ScNa3F6 (Fm-3m, cubic) / TASK / calculated VBM–CBM gap: 8.90 eV
ZnSO4·H2O (C2/c) / r²SCAN+rVV10 / calculated VBM–CBM gap: 5.26 eV
NbO2F (P4/mmm, tetragonal) / HSE06 / calculated VBM–CBM gap: 2.38 eV [measured: NbO2F (alloy, Pm-3m): band gap = 3.2 eV]
Be4KP3 (P4/mmm, tetragonal) / HSE06 / calculated VBM–CBM gap: 1.30 eV